DFT results

With PBE, we obtain for a (001) film of HfGe2 (about 9 Å thick, with Nb for the outermost Hf) an electronic density of states near the Fermi level (within about 0.2 eV) of 0.374 states/eV per atom.

Calculations on monoclinic ordered Hf0.5Zr0.5Cl4 (P2, No. 3) with LDA yield a V/N of 24.5 Å³ per atom.

With PBEsol, we obtain for tetragonal ordered Sc0.6In0.4N (110) (I4/mmm, No. 139) (6.8 Å film) a theoretical minimum direct band gap of 1.205 eV.

Calculations on tetragonal PtNiAl2 (100) (I4/mmm, No. 139) (4.1 Å film) with r²SCAN yield a theoretical E_g of 0.00 eV.

With PBEsol, we obtain for the v_As^0 defect (next to 3 Al and 1 Ga) in tetragonal ordered Ga0.2Al0.8As (I-4, No. 82) (30-atom cell) a mean radial displacement of the defect's first coordination shell (positive outward) of -0.301 Å and a maximum host-atom displacement of 0.439 Å.

In the lab, undoped Al2O3 (phase not stated) shows a band gap of 8.8 eV. Calculations on the Cd_Al defect (5-fold site) in rhombohedral Al2O3 (R3m, No. 160) (1 in 14) with PBE yield a theoretical largest E_g near the Fermi energy of 3.389 eV and a theoretical energy of the lowest unoccupied state relative to the highest occupied state of 0.000 eV.

Calculations on K2NiF4-type Ba2SnO4 (001) (6.6 Å film) with HSE06@PBE yield a conduction band minimum below the vacuum level of 1.05 eV.

With PBEsol, we obtain for tetragonal Th8CdCu3 (P422, No. 89) a longitudinal sound velocity v_l (polycrystalline) of 3.225 km s⁻¹, a shear sound speed (polycrystalline) of 1.648 km s⁻¹ and a Debye temperature from elastic wave velocities of 187.2 K.

With r2SCAN+D3(BJ), we obtain for a (001) film of AgCuSn (about 13 Å thick) (remark: doubtful) an electronic density of states near the Fermi level (within about 0.2 eV) of 0.325 states/eV per atom.

As measured, AlNi (CsCl structure, Pm-3m) has a band gap of 0 eV (metallic, no gap). Calculations on monoclinic AlNi (C2/m, No. 12) with r²SCAN yield a theoretical E_g of 0.00 eV.

With PBEsol, we obtain for the (11-20) surface of Pb2SnS2Te (P3m1) (8.7 Å film) a theoretical minimum direct band gap of 1.043 eV.

With PBEsol, we obtain for the Pd_Bi^0 defect in hexagonal BiPd (P63/mmc, No. 194) (32-atom cell, Pd-rich) a formation energy of 0.82 eV.

With PBEsol, we obtain for monoclinic Al2InGa3As4N2 (Cm, No. 8) a density ρ of 5.211 g/cm3, an average nearest-neighbor distance of 2.129 Å, a lattice constant a of 6.482 Å, a unit-cell edge length b of 11.24 Å, a lattice constant c of 6.177 Å and an angle β between the conventional lattice vectors a and c of 91.28 °.

Calculations on the Mn_Co defect (7-fold site) in tetragonal Co9S8 (I4/mmm, No. 139) (1 in 18) with PET-OMat-S (machine-learned potential) yield a substitution energy E_sub of -0.16 eV.

Measurements on SnSSe (alloy, P-3m1) find a band gap of 1.59 eV (nanostructure, diffuse reflectance). Calculations on triclinic SnSSe (P1, No. 1) with r²SCAN yield a theoretical E_g of 1.77 eV.

With PBE, we obtain for a sheet of monoclinic ordered W0.5Mo0.5S2 (C2/m, No. 12) (2 layers) a VBM depth below vacuum of 5.25 eV.